DFT results

## ordered RuCoCuAl$_{0.5}$Ga$_{0.5}$ (space group P4mm)
PBEsol results
cell volume per atom: 12 Å³/atom

## TeAsI (space group P3m1)
rev-vdW-DF2 results
cell volume per atom: 32 Å³/atom

## LaF$_{3}$ (space group P6$_{3}$/mmc), +1% uniaxial strain along [0001]
MACE-MPA-0 (machine-learned potential) results
cell volume per atom: 14 Å³/atom
measured: unstrained LaF3 (P63/mmc): volume = 13.70 Å³/atom (diffraction)

## ordered Fe$_{3}$Ga$_{0.5}$Al$_{0.5}$ (space group P4/mmm)
PBEsol results
cell volume per atom: 12 Å³/atom

## RhCo$_{5}$ (space group C2/m)
LDA results
cell volume per atom: 11 Å³/atom

## Zn4SSe3 (space group Amm2)
Stillinger-Weber (force field) results
cell volume per atom: 22 Å³/atom

## BaMoS$_{4}$ (space group I4$_{1}$/a), +0.8% biaxial strain in the (001) plane
HSE06 results
cell volume per atom: 29 Å³/atom

## RbTe (space group P$\bar{6}$2m), at 1 GPa
PBEsol results
cell volume per atom: 43 Å³/atom

## Sr$_{2}$In$_{6}$Ga (space group P$\bar{3}$m1)
r²SCAN results
cell volume per atom: 27 Å³/atom

## RbSc5Te4Se4 (space group Cm)
PBEsol results
cell volume per atom: 28 Å³/atom

## Mg4RhAu (space group Cmmm)
r²SCAN results
cell volume per atom: 18 Å³/atom

## Fe13Ni (space group Amm2), -0.75% biaxial strain in the (100) plane
r²SCAN results
remark: doubtful: it relaxed to a cell whose proportions differ from the given one's by over 8%
cell volume per atom: 12 Å³/atom

## ordered Si$_{0.5}$Ge$_{0.125}$Sn$_{0.375}$ (space group P3m1), -0.8% biaxial strain in the (0001) plane
r²SCAN results
cell volume per atom: 25 Å³/atom

## MnNbCo$_{4}$ (space group F$\bar{4}$3m)
vdW-DF2 results
cell volume per atom: 13 Å³/atom

## Zr5Cu3 (space group P4/mmm), +1.5% biaxial strain in the (001) plane
MACE-MPA-0 (machine-learned potential) results
cell volume per atom: 19 Å³/atom

## CsKIn2Pb2 (space group P4mm)
r²SCAN results
cell volume per atom: 39 Å³/atom

## ordered In$_{0.125}$Al$_{0.875}$As$_{0.875}$P$_{0.125}$ (space group Cm), at 4 GPa
PBEsol results
cell volume per atom: 22 Å³/atom

## HgCdSeTe (space group R3m)
PET-OMat-S (machine-learned potential) results
cell volume per atom: 34 Å³/atom

## ordered Hg$_{0.375}$Zn$_{0.625}$S$_{0.75}$Se$_{0.25}$ (space group P3m1)
Stillinger-Weber (force field) results
cell volume per atom: 22 Å³/atom

## SrRhO$_{3}$ (space group Imma)
r²SCAN results
cell volume per atom: 12 Å³/atom

## Pb$_{7}$STe$_{6}$ (space group R$\bar{3}$m), at 8 GPa
r²SCAN results
cell volume per atom: 29 Å³/atom

## YNiGeSi (space group Cmcm)
PBEsol results
cell volume per atom: 16 Å³/atom

## rhombohedral EuOF
SevenNet-l3i5 (machine-learned potential) results
cell volume per atom: 15 Å³/atom

## Hf$_{11}$Ru (space group Immm), -2.4% biaxial strain in the (010) plane
PBEsol results
cell volume per atom: 20 Å³/atom

## Ti$_{2}$BiSb$_{3}$ (space group Fmm2), +0.5% biaxial strain in the (001) plane
r²SCAN results
cell volume per atom: 22 Å³/atom

## Ti$_{3}$C$_{2}$N (space group Immm), at 9 GPa
r²SCAN results
cell volume per atom: 10 Å³/atom

## FeGe$_{4}$S$_{2}$Te$_{3}$ (space group Cm)
SevenNet-l3i5 (machine-learned potential) results
cell volume per atom: 22 Å³/atom

## Cs2Rb2Ag2PAs (space group Pm)
PBEsol results
cell volume per atom: 33 Å³/atom

## Hf$_{2}$MoAs$_{6}$ (space group C222)
r²SCAN results
cell volume per atom: 17 Å³/atom

## ordered PtS$_{0.2}$Se$_{1.6}$Te$_{0.2}$ (space group P3m1), +2.25% biaxial strain in the (0001) plane
rev-vdW-DF2 results
cell volume per atom: 21 Å³/atom

## MnB$_{2}$ (space group P6/mmm), -1.2% uniaxial strain along [0001]
r²SCAN results
cell volume per atom: 8 Å³/atom
measured: unstrained MnB2 (P6/mmm): volume = 7.93 Å³/atom (diffraction)

## LiZrPdAl (space group P4$_{2}$/mmc)
PET-OMat-S (machine-learned potential) results
cell volume per atom: 16 Å³/atom